DFT results

When orthorhombic ZrNiIr (space group Imma) is calculated with PBEsol, the formation energy is -0.7 eV per atom.
When wurtzite-derived CdGeN2 is calculated with a fit to the RPA's screening (on r2SCAN's bands), the inverse range of the screening is 1.39 Å⁻¹.
We ran PBEsol on a (221)-oriented surface of cubic TaZn3 (space group Pm-3m) and found that its surface energy is 2.4 J/m².
In the lab, NbON (P21/c) shows an optical gap of 2.1 eV (at an unstated temperature, on a film). When β-NbON is calculated with G0W0 with spin-orbit coupling, the calculated band gap is 2.5 eV.
When Al-site Fe in monoclinic CuCdAlS3 (space group Cm) is calculated with the study of a defect (r2SCAN, along one configuration coordinate), the width of the defect's emission band at half its height, at 300 K is 0.22 eV.
When monoclinic FeCu47Sn16 (space group Cm) is calculated with r²SCAN, the volume is 14 Å³ per atom.
When Lu3B5O12 (space group Pmna) is calculated with r²SCAN, the magnetic moment is 0.0 μB per atom.
When the (10-12) surface of LaMgNi2Ge2 (space group P-3m1) is calculated with PET-MAD, on structures that it relaxed and DFT didn't (remark: on (10−12), nearest to Ge and La), the barrier to splitting gaseous NH3 by a learned potential, which relaxed the structures is 0.20 eV, the barrier to splitting adsorbed NH3 by a learned potential, which relaxed the structures is 1.15 eV, the transition-state energy for splitting NH3 by a learned potential, which relaxed the structures is 0.20 eV and the energy of NH3's fragments side by side by a learned potential, which relaxed the structures is -0.60 eV.
We ran r2SCAN+rVV10 on tetragonal NaCuTe2 (space group P4/nmm) and found that its magnetic moment is 0.0 μB per atom.
We ran r²SCAN on orthorhombic BiSc3Te2 (space group Immm) and found that its magnetic moment is 0.0 μB per atom.
We ran r²SCAN on rhombohedral Mn5Co2 (space group R-3m) and found that its formation energy is -0.1 eV per atom.
We ran r2SCAN+rVV10 on monoclinic SiBr2F2 (space group C2/c) and found that its density is 3.14 g/cm³, its energy above competing phases is 25 meV/atom and its cohesive energy is 4.03 eV/atom.
We ran r²SCAN on orthorhombic Y2Pd2Ge3 (space group Cmcm) and found that its surface energy of the lowest termination of the easiest face is 0.85 J/m² and its work function of the lowest termination of the easiest face is 4.05 eV.
We ran RPBE on a (103)-oriented surface of tetragonal CePt2In6Pb (space group I4/mmm) and found that its surface energy is 0.6 J/m².
We ran G0W0 with spin-orbit coupling on InSnCl3 (space group R-3) and found that its calculated band gap is 4.4 eV.
We ran r²SCAN on monoclinic MgTeO4 (space group P21/c) (element: O, face: (1 0 0)) and found that its energy of a vacancy of O in a face is 0.47 eV.
When monoclinic AsTe16Se7O56 (space group Cm) is calculated with HSE06+D3, the magnetic moment is 0.0 μB per atom.
When a (100)-oriented surface of orthorhombic YRhO3 (space group Pnma) is calculated with r2SCAN+rVV10, the surface energy is 2.1 J/m².
We ran r2SCAN+rVV10 on UNi2Ge2 (space group I4/mmm) and found that its elongation of the equilibrium shape is 1, its flatness of the equilibrium shape is 1.41, its mean surface energy of the equilibrium shape is 1.65 J/m², its formation energy of a 5 nm particle is -0.304 eV per atom and its sphericity of the equilibrium shape is 0.92.
When monoclinic Pb3Tb14Se24 (space group C2) is calculated with G0W0 from r2SCAN (remark: 4f levels left out), the calculated band gap by G0W0 is 2.86 eV.
When cubic Ti7VN8 (space group Fm-3m) is calculated with PBEsol, the density is 5.63 g/cm³, the energy above competing phases is 26 meV/atom and the states at Fermi level is 0.43 per eV per atom.
When a (100)-oriented surface of orthorhombic Cs10TaAsS8Cl4 (space group Imm2) is calculated with r²SCAN, the surface energy is 0.2 J/m².
When a neutral In vacancy defect in rhombohedral Sc4Pd3In (space group R-3m) is calculated with r²SCAN, the change of the net moment by a vacancy is 0.00 μB.
When tetragonal Sr8ZnMn3Ge8O4S24 (space group I-4) is calculated with r²SCAN, the formation energy is -1.5 eV per atom.
We ran r²SCAN on tetragonal LuBi2O4Cl (space group P4/mmm) and found that its magnetic moment is 0.0 μB per atom.
When a (110)-oriented surface of L21 Rh2FeSn is calculated with r²SCAN, the surface energy is 1.4 J/m².
When triclinic Ba3Si2B6O16 (space group P-1) is calculated with r2SCAN+rVV10, the formation energy is -3.0 eV per atom.
We ran r2SCAN+rVV10 on orthorhombic Er2TeSe2 (space group Immm) and found that its formation energy is -2.0 eV per atom.
When tetragonal MnNi4Zn3 (space group P4/mmm) is calculated with r²SCAN, the density is 8.61 g/cm³, the energy above competing phases is 15 meV/atom, the cohesive energy is 3.53 eV/atom and the states at Fermi level is 0.32 per eV per atom.
When monoclinic Ba(SCN)2 (space group C2/c) is calculated with HSE06, the formation energy is -0.5 eV per atom.
We ran r2SCAN+rVV10 on tetragonal AgCdZnGaS4 (space group I-4) and found that its surface energy of the lowest termination of (001) is 0.682 J/m².
We ran r2SCAN+U on tetragonal MgGaVO4 (space group P4122) and found that its magnetic moment is 0.0 μB per atom.